Calculated properties

TiMoN2 (#187), under biaxial strain of -0.5% in the (0001) plane by PBEsol => atomic volume 9.6 Å^3/atom
CoNiCu2 (#44), +1.5% strain applied along the [001] axis by PBEsol => atomic volume 11.0 Å^3/atom
CsCl-type rubidium iodide by HSEsol => calculated band gap 4.20 eV; vs experiment: RbI (Fm-3m): optical gap = 5.7 eV (lowest absorption peak)
L10 NiPd (P4/mmm), +2.4% shear strain between [100] and [001] by PBEsol => electronic DOS in a window of about ±0.2 eV centered on the Fermi energy 1.697 states/eV per atom, mean Fermi velocity ⟨v_F⟩ 2.720 10⁵ m/s, spin polarization near the Fermi level -76.45 %, maximum site-projected spin moment 0.804 μ_B
tetragonal BTO (#99) by r²SCAN+rVV10+SOC => atomic volume 12.8 Å^3/atom; vs experiment: volume = 12.81 Å³/atom (298 K, diffraction)
InGaAl4N6 (#8) by PBE => electron effective mass m* 0.24 m₀
CuPt-ordered InP0.5As0.5, under biaxial strain of +3% in the (0001) plane by GFN1-xTB (tight binding) => elastic strain energy 14.81 meV/atom, mean biaxial stress (tension positive) 2.861 GPa
HfZr2N3 (#139), under biaxial strain of +1% in the (100) plane by PBEsol => unit-cell parameter c 13.75 Å, ρ 9.448 g/cm^3, average distance from each atom to its closest neighbor 2.255 Å, minimum distance from N to its nearest neighbors 2.240 Å, longest N bond length in the first coordination shell 2.324 Å, ε_zz (z normal to the (100) plane) -0.672 %
Sn2GeSi3N8 (#5) by PBE => electron effective mass m* 0.27 m₀
ordered In0.75Ga0.25P (#65) by PBEsol => lowest zone-centre optic mode frequency (negative when imaginary) 48.54 cm-1
beta-silicon nitride, starting from the P63/m structure by MS2 => atomic volume 10.4 Å^3/atom; vs experiment: volume = 10.39 Å³/atom (150 K, diffraction)
Hg2SO4 (P2/c), -3% biaxial strain in the (001) plane, other dimensions held by PET-OMat-S+D3(BJ) (machine-learned potential) => elastic strain energy 10.42 meV/atom, mean biaxial stress (tension positive) -3.329 GPa
ordered Ta0.5Nb0.5 (#65), keeping the TaMo lattice by PBE => bulk modulus B 240 GPa
KNiZrF7 (#63) by PBE+U => maximum site-projected spin moment 1.860 μ_B
vacancy-ordered double perovskite cesium tin(IV) chloride (#225), +2.4% strain along [001], no Poisson relaxation by r²SCAN+D3(BJ) => elastic strain energy 0.685 meV/atom, stress along the uniaxial loading direction (positive for tension) 0.480 GPa
RuAs4 (#14), under biaxial strain of +1% in the (100) plane by PET-MAD-S 1.6 (machine-learned potential) => atomic volume 19.1 Å^3/atom